Computed values

* CsCu2Br3 (Cmcm): AM05 directionally averaged hole effective mass (harmonic mean) 1.850 m_e
* B₂NAs (Pm): DFT (PBEsol) average volume per atom 10.1 Å^3/atom
* PtNiSi₂ (Pmn2₁): AM05 average volume per atom 13.3 Å^3/atom
* AgCuNiSn (Pmm2), [001] axis strained uniaxially by +1.5%: PET-OMat-S (machine-learned potential) average volume per atom 15.6 Å^3/atom
* InNa₃Se₂ (Pmmm): WC (remark: doubtful: the k-mesh, or the interpolation on it, may be too coarse) average volume per atom 31.2 Å^3/atom
* Ti₂GeSi₃ (C222): r2SCAN meta-GGA density of states N(E) averaged over approximately EF ± 0.4 eV 0.340 states/eV per atom
* Fe₂PtB₂ (Cmcm): DFT (PBE) maximum site-projected spin moment 2.190 μ_B
* K4ZnP2 (R-3m): DFT (PBE) average volume per atom 35.0 Å^3/atom; vs experiment: volume = 34.53 Å³/atom (diffraction)
* CuPt-ordered GaAlAs2 (R3m), -4.5% uniaxial strain along [0001]: GW (G₀W₀@PBE) calculated smallest valence-to-conduction band gap at the same k-point 1.154 eV
* iron(II) oxide (Fm3̄m): DFT (PBEsol) average volume per atom 9.6 Å^3/atom; vs experiment: volume = 10.12 Å³/atom (298 K, diffraction)
* Hf₂TaS₅Se (Cm), (001) in-plane biaxial strain of +3%, no out-of-plane cell relaxation: r2SCAN meta-GGA density of states N(E) averaged over approximately EF ± 0.2 eV 0.314 states/eV per atom
* HfZrMo₄ (F4̄3m), [001] axis strained uniaxially by -2%: DFT (PBE) density of states N(E) averaged over approximately EF ± 0.2 eV 0.548 states/eV per atom, E_strained − E_unstrained 3.813 meV per atom, σ_uniaxial (tensile > 0) -3.190 GPa
* Li2BiNbO6 (R3): DFT (PBE) average volume per atom 11.4 Å^3/atom
* CuTlSe2 (I-42d), -2.25% biaxial strain in the (110) plane, other dimensions held: DFT (PBEsol) avg. NN distance rNN 2.429 Å, minimum first-shell distance around Tl 2.669 Å, largest Tl–ligand distance in the first coordination shell 2.674 Å
* MnFe₂Pt (P3m1), same cell size and shape as MnFe₂Co: DFT (PBE) (remark: doubtful) basal-plane ρλ 4.625 10⁻¹⁶ Ω m², bulk resistivity × MFP, c direction 10.53 10⁻¹⁶ Ω m²
* Sc4InN5 (R-3m): DFT-LDA a 3.173 Å, c lattice constant 38.52 Å, ρ_calc 5.411 g/cm^3, avg. NN distance rNN 2.226 Å